When RbPbI2Br (space group Pmmm) (at 8 gigapascals) is calculated with PET-MAD-S 1.6 (machine-learned potential), the average volume per atom is 34.0 Å^3/atom.
When Fe2Co2N (space group P4/mmm) (at 5 gigapascals) is calculated with optB88-vdW, the magnetic moment is 1.47 μ_B/atom.
We ran optB88-vdW on ZrTaSi (space group Ima2) (remark: doubtful: it includes the strain energy of another functional's geometry) and found that its E_f is -0.57 eV per atom.
We ran PBEsol on Sc2Y3In3O12 (space group R3) and found that its E_f is -2.89 eV per atom.
When CdMgSSe (space group P3m1) (+1% biaxial strain in the (11-20) plane) is calculated with PBE, the average volume per atom is 26.6 Å^3/atom.
When scandium monoselenide (space group P-3m1) ((0001) in-plane biaxial strain of -1%) is calculated with PBE+D3(BJ), the electronic density of states near the Fermi level (within about 0.4 eV) is 0.460 states/eV per atom, the strain energy is 1.742 meV per atom and the mean biaxial stress (tension positive) is -1.246 GPa.
When NaMnO2 (C2/m) is measured, the volume is 10.70 Å³/atom (diffraction). When sodium manganese dioxide (space group P-1) is calculated with MACE-MPA-0 (machine-learned potential), the average volume per atom is 11.5 Å^3/atom.
Measurements on MgTiO3 (R-3) find a volume of 10.26 Å³/atom (diffraction). When magnesium titanate (space group R-3c) is calculated with PBEsol, the average volume per atom is 10.2 Å^3/atom.
When Li3CoAl9Si5 (space group P-62m) is calculated with PBE, the largest single-site spin moment (m_max) is 0.000 μ_B.
When ordered CaZr0.5Ti0.5O3 (space group P4/mmm) is calculated with PBEsol, the electron effective mass is 0.57 m_e.
We ran WC on Ti4CoAlN2 (space group P-6m2) (+3% strain along the [0001] axis, no transverse cell relaxation) and found that its electronic density of states near the Fermi level (within about 0.2 eV) is 0.782 states/eV per atom, its strain energy is 11.20 meV per atom and its uniaxial stress (tension positive) is 9.281 GPa.
Experiment gives YAlO3 (P63/mmc) at ambient pressure a volume of 12.34 Å³/atom (diffraction). We ran MACE-MPA-0+D3(BJ) (machine-learned potential) on cubic perovskite YAlO3 (space group Pm-3m) (at 5 GPa) and found that its average volume per atom is 9.8 Å^3/atom.